Relaxed structures from a DFT study of I on Se's site in As2Se3 (P21/c)

They can include metastable forms and reference structures, such as a clean host or a free molecule. Learned potentials proposed many of the starting structures, and made any amorphous part.

A periodic cell (As48ISe71, atomic moments summing to 0.5 μB), relaxed in r2SCAN+rVV10:
120
Lattice="0.1042 9.9959 12.0943 -0.1042 9.9959 -12.0943 -12.9675 9.9959 -0.0064" pbc="T T T"
Se -2.45 12.043 -10.628
Se -6.46 15.882 -10.251
As -11.366 17.887 -9.232
As -3.876 13.028 -8.911
Se -4.422 10.913 -7.881
I -0.291 10.586 -7.784
Se -12.751 16.819 -7.521
Se -8.437 16.971 -7.52
Se -2.268 13.844 -7.27
Se -6.64 13.79 -7.235
As -5.979 11.746 -6.185
As -10.33 21.727 -6.196
As -1.883 11.875 -6.02
As -2.716 8.163 -5.906
As -11.409 18.136 -5.932
As -7.059 18.224 -5.925
Se -6.396 16.183 -4.865
Se -2.079 16.171 -4.868
Se -2.103 6.116 -4.829
Se -10.715 16.121 -4.847
Se -8.887 12.931 -4.596
Se -4.608 13.003 -4.573
Se -8.927 22.937 -4.587
Se -0.341 13.003 -4.53
Se -4.235 9.056 -4.206
Se -12.917 19.009 -4.219
Se -8.597 19.073 -4.233
Se -4.238 19.081 -4.196
As -0.513 6.907 -3.182
As -4.842 6.954 -3.19
As -9.145 16.958 -3.206
As -4.821 16.962 -3.198
As -0.5 16.952 -3.204
As -10.3 11.938 -2.864
As -10.328 21.933 -2.857
As -1.699 11.949 -2.781
As -6.011 11.961 -2.841
As -5.993 21.935 -2.843
Se -2.259 4.06 -1.872
Se -10.873 14.076 -1.91
Se -10.913 24.052 -1.855
Se -6.581 14.082 -1.846
Se -2.277 14.074 -1.802
Se -6.246 7.976 -1.471
Se -1.91 7.956 -1.469
Se -10.553 17.977 -1.489
Se -6.217 17.989 -1.475
Se -1.897 17.963 -1.468
Se -0.076 1.182 -1.161
Se -8.728 11.164 -1.191
Se -4.44 11.171 -1.179
Se -0.105 11.155 -1.157
Se -8.751 21.16 -1.189
Se -4.422 21.163 -1.166
As -12.393 13.259 -0.177
As -3.765 3.233 -0.142
As -8.108 13.218 -0.132
As -3.801 13.212 -0.097
As -12.406 23.2 -0.118
As -8.094 23.212 -0.141
As -4.845 6.748 0.127
As -0.524 6.731 0.139
As -4.835 16.743 0.122
As -0.518 16.697 0.114
As -9.127 16.785 0.098
As -9.153 26.718 0.114
Se -8.545 8.772 1.193
Se -4.203 8.8 1.178
Se -12.831 18.771 1.182
Se -8.477 18.816 1.184
Se -4.155 18.768 1.2
Se -12.816 28.718 1.196
Se -6.715 11.986 1.469
Se -2.397 11.973 1.484
Se -11.002 12.126 1.468
Se -11.011 21.962 1.474
Se -6.689 21.999 1.463
Se -2.044 15.822 1.813
Se -10.652 15.879 1.801
Se -6.353 15.887 1.838
Se -10.651 25.801 1.817
Se -2.062 5.904 1.852
As -6.948 8.002 2.843
As -2.63 8.028 2.847
As -11.245 17.982 2.833
As -6.919 18.002 2.85
As -2.595 17.926 2.856
As -12.298 13.416 3.064
As -8.111 13.008 3.203
As -3.791 12.985 3.218
As -12.42 22.973 3.203
As -8.107 22.993 3.191
Se -8.706 10.883 4.191
Se -4.378 10.865 4.208
Se -0.042 10.857 4.202
Se -8.658 20.862 4.181
Se -4.035 7.018 4.576
Se -4.023 16.945 4.581
Se -12.659 16.999 4.569
Se -8.335 16.987 4.57
Se -10.801 13.834 4.851
Se -6.535 13.775 4.876
Se -2.205 13.76 4.876
Se -10.848 23.742 4.877
As -5.889 11.722 5.925
As -1.555 11.709 5.923
As -10.175 21.689 5.907
As -2.627 8.227 6.176
As -11.268 18.22 6.173
As -6.944 18.212 6.176
Se -10.616 16.173 7.228
Se -6.303 16.163 7.232
Se -4.485 12.945 7.522
Se -0.153 12.93 7.521
Se -12.784 19.074 7.892
Se -8.459 19.071 7.893
As -9.047 16.952 8.893
As -1.554 11.925 9.256
Se -6.48 14.064 10.233
Se -10.455 17.954 10.622

A periodic cell (As24ISe35, atomic moments summing to 0.5 μB), relaxed in r2SCAN+rVV10 with forces of up to 0.12 eV/Å left:
60
Lattice="0 9.9959 0 0.1042 0 12.0943 12.9675 0 0.0064" pbc="T T T"
As 12.427 6.616 0.108
As 3.804 6.68 0.125
As 8.109 6.726 0.119
Se 0.134 8.664 1.12
Se 8.779 8.781 1.149
Se 4.422 8.751 1.156
Se 2.084 1.991 1.417
Se 6.215 2.013 1.496
Se 10.491 1.999 1.472
Se 2.303 5.803 1.843
Se 10.874 5.854 1.84
Se 6.607 5.904 1.856
As 1.702 7.934 2.818
As 6.008 8.026 2.838
As 10.326 7.99 2.833
As 0.578 2.946 3.11
As 4.821 3.027 3.218
As 9.191 3.054 3.232
I 12.937 0.589 4.079
Se 4.281 0.894 4.224
Se 8.629 0.962 4.29
Se 0.295 6.945 4.564
Se 4.621 7.016 4.572
Se 8.903 7.044 4.57
Se 10.944 3.866 4.728
Se 2.014 3.734 4.873
Se 6.383 3.839 4.878
As 2.752 1.707 5.929
As 7.039 1.806 5.957
As 1.7 8.158 6.19
As 6.021 8.234 6.183
As 10.333 8.22 6.187
As 10.982 2.069 6.265
Se 2.382 6.103 7.204
Se 10.97 6.132 7.19
Se 6.689 6.173 7.215
Se 4.133 2.962 7.507
Se 8.416 2.997 7.595
Se 12.701 3.062 7.658
Se 0.187 9.004 7.901
Se 4.485 9.045 7.898
Se 8.836 9.071 7.917
As 3.934 6.908 8.886
As 8.24 6.942 8.899
As 12.548 6.871 8.866
As 2.732 1.927 9.225
As 6.926 1.98 9.287
As 11.372 1.956 9.367
Se 2.174 4.047 10.224
Se 6.383 4.095 10.269
Se 10.737 4.056 10.339
Se 2.498 7.881 10.604
Se 6.81 7.947 10.607
Se 11.168 7.888 10.606
Se 4.305 1.156 10.901
Se 8.515 1.187 10.94
Se 12.989 1.157 10.963
As 0.714 3.206 11.982
As 4.874 3.215 12.001
As 9.166 3.231 12.004

A periodic cell (As24ISe35, charge +1), relaxed in HSE06:
60
Lattice="0 9.9959 0 0.1042 0 12.0943 12.9675 0 0.0064" pbc="T T T"
As 3.795 6.727 0.138
As 12.424 6.696 0.148
As 8.113 6.763 0.147
Se 0.133 8.727 1.165
Se 4.408 8.775 1.176
Se 8.772 8.802 1.176
Se 2.008 2.061 1.437
Se 6.256 2.063 1.462
Se 10.518 2.075 1.486
Se 2.281 5.88 1.848
Se 10.874 5.922 1.857
Se 6.593 5.95 1.853
As 1.688 7.974 2.845
As 10.328 8.037 2.845
As 5.995 8.051 2.837
As 0.616 3.049 3.132
As 4.878 3.079 3.187
As 9.107 3.082 3.168
I 12.8 0.77 4.205
Se 4.346 0.962 4.188
Se 8.584 0.983 4.196
Se 0.297 6.991 4.578
Se 4.635 7.055 4.58
Se 8.924 7.103 4.584
Se 10.713 3.917 4.805
Se 2.087 3.752 4.876
Se 6.431 3.855 4.859
As 2.834 1.731 5.906
As 7.057 1.799 5.882
As 10.882 2.051 6.196
As 1.693 8.178 6.195
As 10.339 8.248 6.204
As 6.009 8.25 6.196
Se 2.354 6.144 7.228
Se 6.685 6.218 7.231
Se 10.975 6.196 7.226
Se 4.183 2.948 7.51
Se 8.51 3.013 7.484
Se 12.547 3.037 7.589
Se 0.187 9.019 7.897
Se 4.471 9.039 7.895
Se 8.832 9.075 7.911
As 3.911 6.931 8.891
As 12.554 6.923 8.893
As 8.233 6.976 8.908
As 2.813 1.929 9.235
As 7.125 1.924 9.248
As 11.345 1.915 9.386
Se 2.203 4.033 10.212
Se 6.541 4.049 10.197
Se 10.777 4.044 10.313
Se 2.51 7.907 10.615
Se 11.177 7.918 10.626
Se 6.831 7.953 10.626
Se 4.394 1.186 10.887
Se 13.005 1.173 10.939
Se 8.625 1.189 10.954
As 0.694 3.235 11.922
As 5.014 3.25 11.907
As 9.221 3.262 11.984

A periodic cell (As24ISe35, net moment 1 μB), relaxed in HSE06 with forces of up to 0.11 eV/Å left:
60
Lattice="0 9.9959 0 0.1042 0 12.0943 12.9675 0 0.0064" pbc="T T T"
As 12.39 6.729 0.144
As 3.799 6.815 0.101
As 8.082 6.794 0.134
Se 0.1 8.738 1.213
Se 4.391 8.839 1.201
Se 8.736 8.816 1.204
Se 6.262 2.061 1.47
Se 10.588 2.075 1.491
Se 1.98 2.176 1.477
Se 2.273 5.86 1.762
Se 10.835 5.912 1.824
Se 6.553 5.965 1.826
As 5.966 8.053 2.843
As 1.66 7.905 2.854
As 10.293 8.006 2.855
As 0.698 3.44 3.081
As 4.873 3.055 3.197
As 9.201 3.062 3.211
Se 4.309 0.94 4.185
Se 8.642 0.967 4.235
I 12.775 0.604 4.367
Se 0.295 6.871 4.579
Se 4.611 7.032 4.576
Se 8.905 7.032 4.586
Se 10.806 3.842 4.844
Se 2.19 3.834 4.869
Se 6.431 3.817 4.867
As 2.778 1.736 5.876
As 7.084 1.783 5.909
As 11.193 1.869 6.077
As 1.63 8.154 6.172
As 5.983 8.239 6.183
As 10.315 8.182 6.21
Se 6.633 6.206 7.238
Se 10.936 6.144 7.269
Se 2.316 6.154 7.264
Se 4.171 2.917 7.489
Se 8.46 2.986 7.528
Se 12.744 2.961 7.565
Se 4.427 9.067 7.844
Se 0.113 9.004 7.862
Se 8.803 9.07 7.89
As 12.515 6.922 8.909
As 3.876 6.978 8.892
As 8.191 6.981 8.899
As 2.793 1.936 9.223
As 11.424 1.93 9.326
As 7.096 1.953 9.261
Se 2.22 4.049 10.193
Se 6.512 4.056 10.248
Se 10.821 4.045 10.277
Se 2.484 7.979 10.604
Se 6.817 8.004 10.613
Se 11.147 7.954 10.626
Se 4.36 1.198 10.895
Se 8.657 1.196 10.93
Se 13.019 1.197 10.961
As 4.98 3.241 11.945
As 0.701 3.273 11.923
As 9.292 3.242 11.975

A periodic cell (As24ISe35, charge -1), relaxed in HSE06:
60
Lattice="0 9.9959 0 0.1042 0 12.0943 12.9675 0 0.0064" pbc="T T T"
As 3.688 6.833 0.088
As 8.056 6.823 0.134
As 12.352 6.705 0.151
Se 0.086 8.684 1.248
Se 4.363 8.841 1.209
Se 8.721 8.829 1.232
Se 6.277 2.066 1.469
Se 10.633 2.099 1.501
Se 1.974 2.218 1.511
Se 2.157 5.67 1.747
Se 10.783 5.895 1.825
Se 6.523 5.96 1.803
As 5.933 8.051 2.822
As 1.617 7.73 2.859
As 10.279 7.992 2.869
As 0.715 3.525 3.132
As 4.877 3.078 3.194
As 9.225 3.064 3.223
Se 4.35 0.951 4.194
Se 8.657 0.973 4.255
I 12.835 0.56 4.448
Se 0.223 6.805 4.615
Se 4.589 7.016 4.562
Se 8.89 7.021 4.602
Se 2.29 3.837 4.835
Se 6.452 3.826 4.867
Se 10.814 3.83 4.865
As 2.838 1.73 5.906
As 7.083 1.793 5.922
As 11.23 1.849 6.088
As 1.575 8.129 6.166
As 10.33 8.173 6.202
As 5.915 8.272 6.165
Se 2.243 6.136 7.304
Se 10.9 6.141 7.302
Se 6.578 6.257 7.252
Se 4.237 2.958 7.485
Se 8.464 2.996 7.538
Se 12.774 2.971 7.573
Se 4.308 9.109 7.758
Se 13.033 8.997 7.864
Se 8.804 9.07 7.872
As 12.49 6.922 8.936
As 3.787 7.034 8.914
As 8.149 7.011 8.909
As 2.847 1.998 9.217
As 7.104 1.971 9.275
As 11.474 1.955 9.349
Se 2.286 4.114 10.187
Se 6.527 4.073 10.266
Se 10.824 4.062 10.288
Se 2.39 8.013 10.61
Se 6.8 8.049 10.625
Se 11.115 7.958 10.647
Se 4.382 1.202 10.893
Se 8.674 1.196 10.931
Se 0.116 1.245 10.97
As 0.764 3.33 11.948
As 4.982 3.244 11.954
As 9.309 3.236 11.988

A periodic cell (As24ISe35, charge +1), relaxed in DD-RSH-CAM:
60
Lattice="0 9.9959 0 0.1042 0 12.0943 12.9675 0 0.0064" pbc="T T T"
As 3.796 6.729 0.139
As 12.424 6.699 0.149
As 8.113 6.765 0.148
Se 0.133 8.728 1.167
Se 4.407 8.776 1.177
Se 8.772 8.803 1.178
Se 2.007 2.06 1.436
Se 6.255 2.062 1.462
Se 10.517 2.074 1.486
Se 2.282 5.882 1.848
Se 10.874 5.924 1.858
Se 6.593 5.952 1.854
As 1.687 7.974 2.846
As 10.326 8.039 2.845
As 5.994 8.052 2.838
As 0.617 3.051 3.131
As 4.879 3.08 3.186
As 9.11 3.083 3.168
I 12.797 0.77 4.206
Se 4.346 0.963 4.188
Se 8.584 0.985 4.197
Se 0.299 6.989 4.578
Se 4.636 7.054 4.581
Se 8.925 7.103 4.585
Se 10.714 3.918 4.804
Se 2.086 3.753 4.875
Se 6.431 3.857 4.857
As 2.834 1.733 5.905
As 7.056 1.802 5.881
As 10.883 2.052 6.196
As 1.693 8.176 6.196
As 6.009 8.248 6.197
As 10.339 8.246 6.205
Se 2.354 6.143 7.229
Se 6.685 6.217 7.232
Se 10.975 6.195 7.226
Se 4.181 2.95 7.51
Se 8.507 3.014 7.484
Se 12.548 3.039 7.588
Se 0.188 9.017 7.898
Se 4.471 9.037 7.894
Se 8.832 9.073 7.911
As 3.91 6.93 8.891
As 12.553 6.922 8.894
As 8.232 6.976 8.909
As 2.814 1.928 9.234
As 7.125 1.923 9.248
As 11.347 1.916 9.384
Se 2.202 4.031 10.211
Se 6.54 4.047 10.197
Se 10.777 4.042 10.313
Se 2.511 7.908 10.615
Se 11.179 7.92 10.626
Se 6.832 7.954 10.627
Se 4.394 1.184 10.886
Se 13.005 1.171 10.937
Se 8.627 1.188 10.952
As 0.693 3.232 11.921
As 5.013 3.247 11.906
As 9.221 3.259 11.983

A periodic cell (As24ISe35, net moment 1 μB), relaxed in DD-RSH-CAM with forces of up to 0.12 eV/Å left:
60
Lattice="0 9.9959 0 0.1042 0 12.0943 12.9675 0 0.0064" pbc="T T T"
As 12.39 6.731 0.144
As 3.798 6.817 0.102
As 8.082 6.796 0.135
Se 0.1 8.739 1.214
Se 4.391 8.841 1.202
Se 8.735 8.818 1.205
Se 6.26 2.06 1.47
Se 10.587 2.073 1.491
Se 1.979 2.176 1.478
Se 2.272 5.86 1.762
Se 10.836 5.913 1.824
Se 6.553 5.967 1.826
As 5.965 8.054 2.843
As 1.659 7.905 2.854
As 10.292 8.007 2.855
As 0.698 3.441 3.081
As 4.874 3.056 3.197
As 9.203 3.063 3.21
Se 4.309 0.942 4.185
Se 8.642 0.969 4.236
I 12.779 0.604 4.365
Se 0.296 6.871 4.579
Se 4.612 7.031 4.576
Se 8.907 7.03 4.587
Se 10.807 3.844 4.843
Se 2.189 3.834 4.868
Se 6.431 3.819 4.866
As 2.779 1.737 5.876
As 7.083 1.785 5.908
As 11.193 1.871 6.077
As 1.631 8.152 6.173
As 5.983 8.237 6.184
As 10.315 8.18 6.211
Se 6.633 6.205 7.239
Se 10.936 6.142 7.27
Se 2.315 6.152 7.266
Se 4.17 2.918 7.489
Se 8.458 2.987 7.528
Se 12.743 2.963 7.565
Se 4.427 9.066 7.843
Se 0.113 9.002 7.862
Se 8.803 9.068 7.89
As 12.514 6.922 8.91
As 3.875 6.977 8.893
As 8.19 6.98 8.9
As 2.794 1.935 9.223
As 11.425 1.929 9.325
As 7.097 1.953 9.261
Se 2.22 4.047 10.193
Se 6.512 4.054 10.248
Se 10.821 4.043 10.277
Se 2.485 7.98 10.604
Se 6.819 8.006 10.614
Se 11.148 7.956 10.626
Se 4.36 1.196 10.894
Se 8.657 1.195 10.929
Se 13.019 1.196 10.96
As 4.98 3.239 11.944
As 0.7 3.271 11.922
As 9.292 3.24 11.974

A periodic cell (As24ISe35, charge -1), relaxed in DD-RSH-CAM:
60
Lattice="0 9.9959 0 0.1042 0 12.0943 12.9675 0 0.0064" pbc="T T T"
As 3.687 6.836 0.089
As 8.055 6.826 0.136
As 12.351 6.707 0.151
Se 0.085 8.684 1.249
Se 4.363 8.843 1.211
Se 8.72 8.83 1.234
Se 6.276 2.065 1.469
Se 10.632 2.097 1.501
Se 1.972 2.217 1.511
Se 2.158 5.672 1.747
Se 10.783 5.897 1.825
Se 6.522 5.962 1.802
As 5.932 8.051 2.823
As 1.616 7.73 2.859
As 10.277 7.993 2.87
As 0.716 3.524 3.133
As 4.879 3.08 3.194
As 9.227 3.065 3.223
Se 4.352 0.953 4.194
Se 8.658 0.976 4.255
I 12.841 0.564 4.448
Se 0.224 6.805 4.616
Se 4.59 7.014 4.562
Se 8.891 7.019 4.602
Se 2.289 3.835 4.836
Se 6.451 3.828 4.866
Se 10.815 3.832 4.864
As 2.84 1.729 5.906
As 7.082 1.795 5.921
As 11.229 1.853 6.088
As 1.576 8.128 6.167
As 10.33 8.172 6.203
As 5.915 8.271 6.165
Se 2.241 6.134 7.306
Se 10.899 6.14 7.303
Se 6.577 6.257 7.253
Se 4.236 2.96 7.484
Se 8.462 2.997 7.537
Se 12.773 2.972 7.573
Se 4.305 9.108 7.755
Se 13.033 8.996 7.862
Se 8.804 9.068 7.872
As 12.489 6.922 8.936
As 3.785 7.032 8.913
As 8.147 7.011 8.91
As 2.849 1.997 9.216
As 7.105 1.969 9.274
As 11.475 1.954 9.348
Se 2.285 4.111 10.187
Se 6.527 4.071 10.265
Se 10.824 4.06 10.288
Se 2.392 8.015 10.609
Se 11.116 7.96 10.646
Se 6.801 8.051 10.625
Se 4.382 1.2 10.891
Se 8.675 1.195 10.93
Se 0.116 1.244 10.969
As 0.763 3.328 11.947
As 4.982 3.243 11.953
As 9.309 3.234 11.987
